[PET-OMat-S (machine-learned potential)] Rb2K2CdSb2 in R-3m: atomic volume = 48.5 Å^3/atom
[PET-OMAD-S (machine-learned potential)] BaSb2B2O7 in R32: atomic volume = 13.7 Å^3/atom
[DFT-HSE06] FeIr4 in I4/m (remark: not the ground state): atomic volume = 13.8 Å^3/atom
[DFT (LDA)] CaAg2Se4 in I4_1/a: atomic volume = 23.1 Å^3/atom
[PET-OMat-S (machine-learned potential)] B2 CoFe in Pm-3m: atomic volume = 11.5 Å^3/atom [expt.: volume = 11.66 Å³/atom (diffraction)]
[DFT-r2SCAN] AlBN2 in P-4m2, at p = 7.5 GPa: atomic volume = 7.9 Å^3/atom
[SevenNet-l3i5 (machine-learned potential)] Ag2InGaSe4 in I-42m: atomic volume = 27.4 Å^3/atom
[DFT-r2SCAN] Au2CdGeS3Te in Cm: atomic volume = 24.9 Å^3/atom
[DFT-PBEsol] Rb3Al2GaBi3H3 in R3: atomic volume = 27.3 Å^3/atom
[DFT-HSE06] Sc4ZrTiIn6 in I4/mmm: atomic volume = 21.8 Å^3/atom
[DFT-PBEsol] RbAuC2 in P4_2/mmc: atomic volume = 26.4 Å^3/atom
[DFT-PBEsol] TaRu in Cmmm: atomic volume = 15.5 Å^3/atom [expt.: TaRu (P4/mmm): volume = 15.37 Å³/atom (diffraction)]
[DFT-r2SCAN] Ti3NiPd2Ge3 in Amm2, uniaxially strained by +1.5% along [100]: atomic volume = 15.0 Å^3/atom
[HSE12] chalcopyrite Ga2AsSb: atomic volume = 25.6 Å^3/atom
[r2SCAN+rVV10] CdAlCl4 in P-1: atomic volume = 26.7 Å^3/atom
[SCAN] LiAgS in Cmme: atomic volume = 18.9 Å^3/atom
[WC] tungsten trioxide (WO3) in Pbcm, uniaxially strained by -1.5% along [100]: atomic volume = 13.8 Å^3/atom [expt.: unstrained WO3 (P21/c): volume = 13.24 Å³/atom (diffraction)]
[DFT-r2SCAN] InGaSe2 in R-3m: atomic volume = 23.8 Å^3/atom
[TM] CaZnHgF6 in Imm2: atomic volume = 12.7 Å^3/atom
[DFT (LDA)] L10 NbIr, uniaxially strained by -1.5% along [100]: atomic volume = 15.2 Å^3/atom [expt.: unstrained NbIr (P4/mmm): volume = 15.67 Å³/atom (diffraction)]
[MACE-MPA-0 (machine-learned potential)] Cs2Pt3Se4 in Fmmm: atomic volume = 31.3 Å^3/atom
[HSEsol+SOC] Pb3GeO in Imma: atomic volume = 23.3 Å^3/atom
[PET-OMAD-S+D3(BJ) (machine-learned potential)] MoSTe in R3m, +2% (0001) biaxial strain: atomic volume = 19.6 Å^3/atom
[DFT-r2SCAN] Sr2CN2F2 in P-3m1, uniaxially strained by +0.5% along [1-100]: atomic volume = 16.8 Å^3/atom
[DFT-r2SCAN] BaLaS2F in P4/nmm, +0.5% (100) biaxial strain: atomic volume = 26.3 Å^3/atom
[DFT (LDA)] YRhIn2 in Cmcm, +1.6% (100) biaxial strain: atomic volume = 20.7 Å^3/atom
[DFT-r2SCAN] BaMgIn3 in I-4m2, +1% biaxial strain in the (001) plane: atomic volume = 29.9 Å^3/atom
[SG4] Ta2MoGa in P4/mmm: atomic volume = 16.3 Å^3/atom
[PET-OMat-S (machine-learned potential)] Ba2HfZrO6 in P4/mmm: atomic volume = 15.0 Å^3/atom
[PET-OMat-S (machine-learned potential)] pyrochlore lutetium titanate, +0.5% (001) biaxial strain: atomic volume = 11.6 Å^3/atom
[DFT (LDA)] ZrSe in Cmcm: atomic volume = 18.9 Å^3/atom
[HSEsol+SOC] Ca2TaN3 in C2/c: atomic volume = 15.0 Å^3/atom